DFT results

rev-vdW-DF2 gives MgGeO2 (C2/m, monoclinic) (external pressure of 5 GPa) a unit-cell edge length a of 4.265 Å, a b-axis length of 4.186 Å, a unit-cell parameter c of 10.23 Å, a density of 4.695 g/cm3, an average nearest-neighbour interatomic distance of 2.028 Å and a shortest Mg nearest-neighbour distance of 2.086 Å.
PBE+D3(BJ) predicts that V2WMoS8 (P-6m2, hexagonal) (biaxial ε∥ = -2%, (0001) plane) has a unit-cell edge length a of 3.082 Å, a unit-cell parameter c of 23.83 Å, a density of 5.405 g/cm3, an average nearest-neighbour interatomic distance of 2.357 Å, a shortest W nearest-neighbour distance of 2.393 Å and a largest W–ligand distance in the first coordination shell of 2.393 Å.
DFT (PBE) gives Lu5Cr2In2Al2 (Pbam, orthorhombic) a unit-cell edge length a of 7.864 Å, a b-axis length of 18.05 Å and a unit-cell parameter c of 3.467 Å.
DFT (PBE) gives W2MoSi6 (C2/m, monoclinic) (biaxial ε∥ = -4.5%, (001) plane) a unit-cell edge length a of 8.123 Å, a b-axis length of 3.080 Å, a unit-cell parameter c of 9.833 Å, a density of 9.144 g/cm3, an average nearest-neighbour interatomic distance of 2.525 Å and a shortest Mo nearest-neighbour distance of 2.535 Å.
DFT (PBE) gives a sheet of MoReSe4 a unit-cell edge length a of 3.243 Å, a b-axis length of 5.786 Å, an average nearest-neighbour interatomic distance of 2.523 Å, an out-of-plane distance between the outermost atoms of 3.576 Å, a shortest Mo nearest-neighbour distance of 2.541 Å and a largest Mo–ligand distance in the first coordination shell of 2.607 Å.
DFT (PBEsol) predicts that HfTa2Nb2N5 (I4mm, tetragonal) (I4mm ordered phase, 40% dissimilar pairs) has a unit-cell edge length a of 3.104 Å, a unit-cell parameter c of 22.23 Å, a density of 12.35 g/cm3 and an average nearest-neighbour interatomic distance of 2.180 Å.
DFT (PBEsol) predicts that ZrTiSiGe (Pmm2, orthorhombic) (+1.5% [100] uniaxial strain) has a unit-cell edge length a of 3.824 Å, a b-axis length of 3.796 Å, a unit-cell parameter c of 4.568 Å, a density of 6.005 g/cm3, an average nearest-neighbour interatomic distance of 2.694 Å and a shortest Ge nearest-neighbour distance of 2.694 Å.
DFT (PBEsol) gives copper indium oxide (CuInO2) (P4mm, tetragonal) (external pressure of 12 GPa) a unit-cell edge length a of 3.871 Å, a density of 8.047 g/cm3, an average nearest-neighbour interatomic distance of 2.056 Å, a shortest Cu nearest-neighbour distance of 1.935 Å and a largest Cu–ligand distance in the first coordination shell of 1.935 Å.
DFT (PBE) gives Na2ZnVO4 (P-6m2) a unit-cell edge length a of 3.472 Å, a unit-cell parameter c of 10.32 Å, a density of 3.486 g/cm3 and an average nearest-neighbour interatomic distance of 1.959 Å.
DFT (PBE) predicts that ordered Si1.5Sn0.5C (P3m1, trigonal) (biaxial ε∥ = +1.2%, (0001) plane) has a unit-cell edge length a of 3.554 Å, a unit-cell parameter c of 8.975 Å, a density of 3.839 g/cm3, an average nearest-neighbour interatomic distance of 2.005 Å, a shortest Sn nearest-neighbour distance of 2.221 Å and a largest Sn–ligand distance in the first coordination shell of 2.221 Å.
DFT (PBE) predicts that PtNiGeSi (P21/m) (+2% uniaxial strain along [100]) has a unit-cell edge length a of 5.484 Å, a b-axis length of 3.539 Å, a unit-cell parameter c of 6.064 Å, a density of 10.00 g/cm3, an average nearest-neighbour interatomic distance of 2.391 Å and a shortest Ge nearest-neighbour distance of 2.385 Å.
DFT (PBEsol) predicts that HfSnS4 (P-4m2, tetragonal) has a unit-cell edge length a of 4.323 Å, a unit-cell parameter c of 6.683 Å, a density of 5.657 g/cm3, an average nearest-neighbour interatomic distance of 2.497 Å, a shortest Hf nearest-neighbour distance of 2.457 Å and a largest Hf–ligand distance in the first coordination shell of 2.457 Å.
DFT (PBEsol) predicts that Li4Ti2SiGeO10 (P-4m2, tetragonal) (biaxial ε∥ = +2.4%, (001) plane) has a unit-cell edge length a of 6.674 Å, a unit-cell parameter c of 4.239 Å, a density of 3.379 g/cm3, an average nearest-neighbour interatomic distance of 1.781 Å, a shortest Li nearest-neighbour distance of 2.040 Å and a largest Li–ligand distance in the first coordination shell of 2.056 Å.
r2SCAN meta-GGA predicts that Ca5Ga2As6 (Pbam) (at 2 GPa) has a unit-cell edge length a of 11.26 Å, a b-axis length of 13.01 Å, a unit-cell parameter c of 4.112 Å, a density of 4.353 g/cm3, an average nearest-neighbour interatomic distance of 2.664 Å and a shortest Ga nearest-neighbour distance of 2.459 Å. Measurements on Ca5Ga2As6 (Pbam) find a = 11.357, b = 13.224, c = 4.138 Å (diffraction, on the paper's own axes). Measurements on Ca5Ga2As6 (orthorhombic, Pbam) at ambient pressure find a density of 4.218 g/cm³ (X-ray density).
PBE+D3(BJ) gives Ta3WS8 (Imm2) (-2.4% biaxial strain in the (010) plane) a unit-cell edge length a of 3.190 Å, a b-axis length of 23.63 Å, a unit-cell parameter c of 5.528 Å, a density of 7.838 g/cm3, an average nearest-neighbour interatomic distance of 2.428 Å and a shortest S nearest-neighbour distance of 2.409 Å.
DFT (PBE) predicts that YHf2Ta (Pmm2) (-0.8% biaxial strain in the (001) plane) has a unit-cell edge length a of 3.141 Å, a b-axis length of 5.015 Å, a unit-cell parameter c of 5.810 Å, a density of 11.38 g/cm3, an average nearest-neighbour interatomic distance of 3.050 Å and a shortest Y nearest-neighbour distance of 3.141 Å.
r2SCAN meta-GGA predicts that PtCo3Ge2Si2 (Pm, monoclinic) (external pressure of 12 GPa) has a unit-cell edge length a of 5.227 Å, a b-axis length of 3.185 Å, a unit-cell parameter c of 5.920 Å, a density of 9.657 g/cm3, an average nearest-neighbour interatomic distance of 2.282 Å and a shortest Pt nearest-neighbour distance of 2.395 Å.
PBE+D3(BJ) predicts that MoSSe (P63mc, hexagonal) has a unit-cell edge length a of 3.210 Å, a unit-cell parameter c of 12.36 Å, a density of 6.233 g/cm3, an average nearest-neighbour interatomic distance of 2.443 Å, a shortest Se nearest-neighbour distance of 2.523 Å and a largest Se–ligand distance in the first coordination shell of 2.523 Å.
DFT (PBE) predicts that ordered Ge1.5Si1.5N4 (R3, rhombohedral) has a unit-cell edge length a of 9.445 Å, a unit-cell parameter c of 5.800 Å, a density of 4.606 g/cm3 and an average nearest-neighbour interatomic distance of 1.775 Å.
DFT (PBEsol) predicts that SrAl2Si2 (P-3m1, trigonal) has a unit-cell edge length a of 4.178 Å, a unit-cell parameter c of 7.327 Å, a density of 2.965 g/cm3 and an average nearest-neighbour interatomic distance of 2.644 Å. In the lab, it shows a = 4.19, c = 7.429 Å (trigonal CaAl2Si2-type, powder XRD).
r2SCAN meta-GGA predicts that VCuBr2F (P2/m) (at 2.5 GPa) has a unit-cell edge length a of 3.982 Å, a b-axis length of 3.580 Å, a unit-cell parameter c of 7.044 Å, a density of 5.007 g/cm3, an average nearest-neighbour interatomic distance of 2.312 Å and a shortest Cu nearest-neighbour distance of 2.525 Å.
DFT (PBE) gives HgPtAs (P4/nmm) (at 1.5 GPa) a unit-cell edge length a of 3.891 Å, a unit-cell parameter c of 7.595 Å, a density of 13.59 g/cm3 and an average nearest-neighbour interatomic distance of 2.552 Å.
DFT (PBEsol) gives cobalt ferrite (CoFe2O4) (Fd-3m, cubic) a unit-cell edge length a of 7.984 Å and a density of 6.124 g/cm3. In the lab, CoFe2O4 (Fd-3m) shows a = 8.38 Å and a density of 5.29 g/cm³ (inverse spinel, 298 K, X-ray density).
DFT (PBEsol) predicts that MgCdZnO3 (P3m1, trigonal) has a unit-cell edge length a of 3.318 Å, a unit-cell parameter c of 8.325 Å, a density of 5.232 g/cm3 and an average nearest-neighbour interatomic distance of 1.998 Å.